Simulation summary

Compound & Space group & Case & Functional & Remark & Calculated band gap [eV] & experiment \\
\hline
ZnMnCd$_{2}$Te$_{4}$ & #8 & - & HSEsol & - & 1.44 & - \\
β-Sn$_{3}$N$_{4}$ & - & - & PBE0@PBE & - & 1.97 & Sn3N4 (γ, spinel, Fd-3m): band gap = 1.55 eV \\
Al$_{10}$CuPt$_{4}$ & #139 & uniaxial [110] strain of +1.2% & GGA-PBE & - & 0.00 & - \\
ZrHf & #187 & external pressure of 3 GPa & GGA-PBEsol & - & 0.00 & - \\
Ge$_{3}$Si$_{7}$ & #8 & [001]–[010] shear strain: +3% & optB86b-vdW & - & 0.30 & Si0.7Ge0.3 (alloy, amorphous): optical gap = 1.5 eV (film, hydrogenated (a-SiGe:H), Tauc plot) \\
NbVNa$_{2}$O$_{6}$ & #225 & - & B3LYP & - & 2.12 & - \\
NiFe$_{7}$ & #187 & uniaxial [0001] strain of -3% & GGA-PBEsol & - & 0.00 & - \\
Ta4WTiC6 & C2/m & +2.4% biaxial strain in the (100) plane, other dimensions held & DFT-LDA & - & 0.00 & - \\
hexagonal WSi$_{2}$ & - & +1.5% equibiaxial strain in (10$\bar{1}$0) & PW91 & doubtful: the gap is so narrow that the bands may be crossed or inverted & 0.05 & WSi2 (hexagonal, P6222): band gap = 0.4 eV (film, thermal gap from intrinsic region above 800 K, metastable phase, sheet resistivity vs temperature) \\
CdSrF$_{4}$ & #166 & - & PBE0@PBE & - & 7.05 & - \\
SnO$_{2}$ & #82 & - & HSEsol & - & 3.79 & SnO2 (rutile, P42/mnm): band gap = 3.8 eV (powder, UV-vis-NIR diffuse reflectance) \\
PbSbO$_{3}$ & #221 & - & WC & - & 0.00 & - \\